InGaB2P2Sb2 [P3m1] (2 + 2 superlattice) was studied in LDA, where its average volume per atom equals 19.8 Å³/atom. SrNaInHg [P4/nmm] (1 + 1 superlattice) was studied in r²SCAN+SOC, where its electronic density of states near the Fermi level (within about 0.4 eV) equals 0.553 states/eV per atom. beta-tellurium trioxide was studied in PBEsol, where its average electron effective mass equals 0.49 m0. bismuth ferrite (BiFeO3) [R3c] was studied in PBEsol (remark: not the ground state), where its average volume per atom equals 11.5 Å³/atom. When BiFeO3 (R3c) is measured, the volume is 12.46 Å³/atom (298 K, diffraction). Within r2SCAN, HfZrW2C2 [P3m1] (1 + 1 superlattice) is found to have an electronic density of states near the Fermi level (within about 0.4 eV) of 0.393 states/eV per atom. Ba2TaSnO6 [P4/mmm] (1 + 1 superlattice) was studied in PBEsol, where its Voigt–Reuss–Hill shear modulus equals 79.38 GPa and its Young's modulus E in the Hill approximation equals 199.1 GPa. A 2D slab of germanium carbide (GeC) (two layers, parallel, C over a hollow) was studied in HSE06 (remark: doubtful), where its electron affinity (EA) equals 2.94 eV. Within PBEsol, BiRuO3 [R3c] is found to have an average volume per atom of 11.8 Å³/atom.